DFT results

| crystal | space group | observed | functional | result |
|---|---|---|---|---|
| CdNi3B | Pm-3m, no. 221 | - | r2SCAN | bulk modulus 178 GPa |
| PtCo7 | P4/mmm, no. 123 | - | r2SCAN | maximum local magnetic moment 2.09 Bohr magnetons; magnetization 1.74 T; magnitude of the spin polarisation of the Fermi-level density of states 60 %; energy of the lowest non-ferromagnetic order relative to the ferromagnetic state 71 meV per magnetic atom |
| FeMnSiO4 | Cmc21, no. 36 | - | HSE06 | calculated band gap 2.1 eV |
| V2Y2O7 | Fd-3m, no. 227 | - | r2SCAN | average volume per atom 11 Å³/atom |
| silver chromate | Fddd, no. 70 | Ag2CrO4 (Pnma): volume = 13.99 Å³/atom (diffraction) | PBE | average volume per atom 15 Å³/atom |
| FeCuRbF7 | P21, no. 4 | - | r2SCAN+U | calculated band gap 1.6 eV |
| BeTlF3 | Pnma, no. 62 | - | PBE | E_form -2.7 eV atom⁻¹ |
| Cr3Li2Na2F12 | P42/n, no. 86 | - | r2SCAN+U | theoretical density 3.45 g/cm3; formation energy ΔEcp relative to the most competing phases 44 meV/atom |